{"compound": "Cs2CuI2Br4", "space_group": "I4/mmm", "method": "r²SCAN+rVV10", "field gradient Vzz (Br) [×10²¹ V/m²]": 28.5, "field gradient's asymmetry (Br)": 0.24, "quadrupole coupling size (Br) [MHz]": 213, "highest NQR line (Br) [MHz]": 107}
{"compound": "KTlZrTe3", "space_group": "P2_1/m", "method": "r²SCAN+rVV10", "field gradient Vzz (Zr) [×10²¹ V/m²]": -2.40, "field gradient's asymmetry (Zr)": 0.02, "quadrupole coupling size (Zr) [MHz]": 10.2, "highest NQR line (Zr) [MHz]": 3.07}
{"compound": "Nb2Ni3Ge", "space_group": "P63/mmc", "method": "r2SCAN meta-GGA", "field gradient Vzz (Nb) [×10²¹ V/m²]": -1.14, "field gradient's asymmetry (Nb)": 0.00, "quadrupole coupling size (Nb) [MHz]": 8.81, "highest NQR line (Nb) [MHz]": 1.47, "field gradient Vzz (Ni) [×10²¹ V/m²]": -0.53, "field gradient's asymmetry (Ni)": 0.82}
{"compound": "Tl2LaP2S7", "space_group": "C2/m", "method": "r²SCAN+rVV10", "field gradient Vzz (La) [×10²¹ V/m²]": -11.5, "field gradient's asymmetry (La)": 0.75, "quadrupole coupling size (La) [MHz]": 57.3, "highest NQR line (La) [MHz]": 11.5}
{"compound": "Ag3HfF9", "space_group": "Cc", "method": "r2SCAN meta-GGA", "field gradient Vzz (Hf) [×10²¹ V/m²]": 9.22, "field gradient's asymmetry (Hf)": 0.22, "quadrupole coupling size (Hf) [MHz]": 752, "highest NQR line (Hf) [MHz]": 160}
{"compound": "Cs2MoOS3", "space_group": "Pnma", "method": "r²SCAN+rVV10", "field gradient Vzz (Mo) [×10²¹ V/m²]": -2.20, "field gradient's asymmetry (Mo)": 0.36, "quadrupole coupling size (Mo) [MHz]": 1.17, "highest NQR line (Mo) [MHz]": 0.342, "field gradient Vzz (O) [×10²¹ V/m²]": -0.147, "field gradient's asymmetry (O)": 0.40}
{"compound": "α-Ga2O3", "experimental value": "Ga2O3 (C2/m): quadrupole coupling 17.4 MHz (for Ga, for ⁶⁹Ga at the four-coordinate site, the larger coupling, by solid-state NMR, on a powder)", "method": "r2SCAN meta-GGA", "field gradient Vzz (Ga) [×10²¹ V/m²]": 2.62, "field gradient's asymmetry (Ga)": 0.00, "quadrupole coupling size (Ga) [MHz]": 10.8, "highest NQR line (Ga) [MHz]": 5.41, "field gradient Vzz (O) [×10²¹ V/m²]": -5.18, "field gradient's asymmetry (O)": 0.61}
{"compound": "MgCoSn2V3(PO4)6", "space_group": "P1", "method": "r²SCAN+U", "field gradient Vzz (Mg) [×10²¹ V/m²]": 2.25, "field gradient's asymmetry (Mg)": 0.76, "quadrupole coupling size (Mg) [MHz]": 10.8, "highest NQR line (Mg) [MHz]": 2.98, "field gradient Vzz (Co) [×10²¹ V/m²]": 8.06, "field gradient's asymmetry (Co)": 0.71}
{"compound": "Pb6(BP4O16)(PO4)", "space_group": "P-4", "method": "r2SCAN meta-GGA", "field gradient Vzz (B) [×10²¹ V/m²]": -0.078, "field gradient's asymmetry (B)": 0.00, "quadrupole coupling size (B) [MHz]": 0.077, "highest NQR line (B) [MHz]": 0.038}
{"compound": "Cu2PdGeS4", "space_group": "I-42m", "method": "r2SCAN meta-GGA", "field gradient Vzz (Cu) [×10²¹ V/m²]": -0.51, "field gradient's asymmetry (Cu)": 0.00, "quadrupole coupling size (Cu) [MHz]": 2.72, "highest NQR line (Cu) [MHz]": 1.36, "field gradient Vzz (Ge) [×10²¹ V/m²]": -0.68, "field gradient's asymmetry (Ge)": 0.00}
{"compound": "SrLaMo2O8", "space_group": "I-4", "method": "r²SCAN+U", "field gradient Vzz (Sr) [×10²¹ V/m²]": -3.91, "field gradient's asymmetry (Sr)": 0.00, "quadrupole coupling size (Sr) [MHz]": 28.8, "highest NQR line (Sr) [MHz]": 4.80, "field gradient Vzz (La) [×10²¹ V/m²]": 4.64, "field gradient's asymmetry (La)": 0.00}
{"compound": "Tutton salt Cs2Fe(SO4)2·6H2O", "method": "r²SCAN+U", "field gradient Vzz (S) [×10²¹ V/m²]": -0.67, "field gradient's asymmetry (S)": 0.77, "quadrupole coupling size (S) [MHz]": 1.12, "highest NQR line (S) [MHz]": 0.612}